First-principles data

Ti₂NbVO₈ [P2/m], +1% equibiaxial strain in (001); PBEsol+DMFT; maximum dynamically screened moment of a d shell in the paramagnetic state: 1.915 μ_B; maximum instantaneous local moment of a d shell: 2.154 μ_B
Rb₂Ga₂As₂O [C2/m], lattice fixed to that of Rb₂In₂As₂O; revM11; calculated smallest valence-to-conduction band gap at the same k-point: 5.054 eV; median ħω of optical transitions: 8.867 eV
C₄H₁₀S [P1]; rVV10; m_e*: 1.02 mₑ
MnPt₉Au₂ [P4/mmm], -0.75% equibiaxial strain in (100); DFT (r2SCAN); calculated energy gap: 0.00 eV
UMn₂Ge₂ [I4/mmm]; MS0 (remark: doubtful: the average over energy may be far from the value at the Fermi level itself, and can even change the other way); electronic density of states near the Fermi level (within about 0.2 eV): 1.157 states/eV per atom
MgIr₂Ga₂ [P4/mbm]; DFT (r2SCAN); lattice parameter along the a axis: 7.235 angstrom; unit-cell parameter c: 2.881 angstrom; calculated density: 12.07 g cm⁻³; mean distance to the closest neighbouring atom: 2.584 angstrom; minimum first-shell distance around Mg: 2.816 angstrom; distance from Mg to its farthest first-shell neighbor: 3.070 angstrom
cubic BaNbO₃; RPA@r²SCAN; E_f: -3.06 eV/atom
SrRh₂O₆ [P3̄1m]; PBEsol+SOC; net spin moment: 0.22 μ_B/atom
CuTlS₂ [P4̄m2]; DFT-PBEsol; average volume per atom: 21.8 Å³/atom [observed: CuTlS2 (I-42d): volume = 21.87 Å³/atom (diffraction)]
SrPr₂Sc₂O₇ [I4/mmm]; DFT-PBEsol; lattice parameter along the a axis: 4.017 angstrom; unit-cell parameter c: 20.38 angstrom; calculated density: 5.770 g cm⁻³; mean distance to the closest neighbouring atom: 2.139 angstrom
Ba₂PdO₂F₂ [I4/mmm]; SCAN+rVV10; electronic density of states near the Fermi level (within about 0.2 eV): 0.469 states/eV per atom
Sr₂VPtO₆ [Fm3̄m]; rSCAN (remark: doubtful); electronic density of states near the Fermi level (within about 0.2 eV): 0.540 states/eV per atom
PuIn3 [Pm-3m]; OFR2; net spin moment: 0.00 μ_B/atom
perovskite caesium calcium hydride; DFT (r2SCAN); hole effective mass m_h* harmonically averaged over directions: 0.935 mₑ
face-centered cubic iridium, -1.5% equibiaxial strain in (110); MN12-SX; electronic density of states near the Fermi level (within about 0.2 eV): 0.614 states/eV per atom; average band velocity magnitude at E_F: 10.85 10⁵ m/s
Ba2IrO4 [I4/mmm], +1.6% biaxial strain in the (100) plane; hybrid DFT (HSE06); electronic density of states near the Fermi level (within about 0.2 eV): 0.315 states/eV per atom; energy relative to the unstrained structure: 0.934 meV per atom; average in-plane stress (σ_xx + σ_yy)/2 (tensile > 0): 1.199 GPa
CaFeIrGe₂ [F222], ordered I4̄m2 structure; EV93; net spin moment: 0.36 μ_B/atom
W3MoN4 [Pmm2]; DFT (r2SCAN); calculated density: 14.26 g cm⁻³; mean distance to the closest neighbouring atom: 2.168 angstrom
TaNbSe5 [P4/nmm]; DFT-PBEsol; G_Hill: 14.72 GPa; Hill Young's modulus E_H: 39.99 GPa; elastic stiffness c11: 68.71 GPa; elastic stiffness c12: 42.92 GPa; elastic stiffness c13: 32.80 GPa; elastic stiffness c33: 70.41 GPa
CsInI₃ [R3̄], +0.75% equibiaxial strain in (0001); DFT-PBEsol; relative change in the (0001) interplanar spacing: -0.831 %
rhombohedral tetraaluminium tricarbide, [11̄00]–[112̄0] shear strain: +3.6%; PBEsol+D3(BJ); calculated smallest valence-to-conduction band gap at the same k-point: 1.808 eV
MoPt₄ [I4/m], +2.4% equibiaxial strain in (001); TPSS; calculated energy gap: 0.00 eV
Bi3SbSeTe5 [R3m], at 0.5 GPa; TPSSh; calculated energy gap: 0.72 eV
Sc₂Se₂Te [Immm], -0.5% equibiaxial strain in (001); PET-OMat-S (machine-learned potential); energy relative to the unstrained structure: 0.502 meV per atom; average in-plane stress (σ_xx + σ_yy)/2 (tensile > 0): -0.598 GPa